NaICl (space group #1)
functional: HSE06
computed minimum direct band gap: 3.273 eV
G$_{Hill}$: 3.61 GPa
aggregate Young's modulus Y (VRH): 9.79 GPa
ν (Hill average): 0.356
speed of sound (longitudinal, polycrystalline): 2.314 km s⁻¹
transverse acoustic velocity v$_T$ in polycrystalline form: 1.095 km s⁻¹

HfSiO$_4$ (space group #141)
functional: PET-MAD-S 1.6 (machine-learned potential)
average volume per atom: 10.8 Å^3/atom
experiment: volume = 10.73 Å³/atom (diffraction)

Ta3Ga (space group Pmmn)
functional: PET-OMAD-S (machine-learned potential)
average volume per atom: 17.0 Å^3/atom

HfGa$_2$Al (space group #139)
functional: PBEsol
directionally averaged resistivity–mean free path product: 14.96 10⁻¹⁶ Ω m²
ρλ perpendicular to the c-axis: 14.96 10⁻¹⁶ Ω m²
ρ$_{0λ}$ along c: 14.96 10⁻¹⁶ Ω m²
ν (Hill average): 0.204
speed of sound (longitudinal, polycrystalline): 5.040 km s⁻¹
transverse acoustic velocity v$_T$ in polycrystalline form: 3.074 km s⁻¹

SrNiGaGe2 (space group I4mm)
functional: PBEsol
remark: without LO-TO splitting
top zone-centre optical mode: 245 cm^-1

CdZn$_3$Se$_4$ (space group #215)
functional: DD-r²SCANH
computed minimum direct band gap: 2.311 eV
experiment: CdZn3Se4 (alloy, F-43m): band gap = 2.46 eV (film, 15 K, photoluminescence)

LiBC$_4$N$_4$ (space group #215)
functional: HSE06
computed bandgap: 8.07 eV

YAl2 (space group P6/mmm), +1% biaxial strain in the (0001) plane
functional: PBEsol
average DOS within approximately ±0.2 eV of the Fermi level: 0.405 states/eV per atom
mean magnitude of the group velocity on the Fermi surface: 5.730 10⁵ m/s
average of the two in-plane principal stresses (tension taken as positive): 1.512 GPa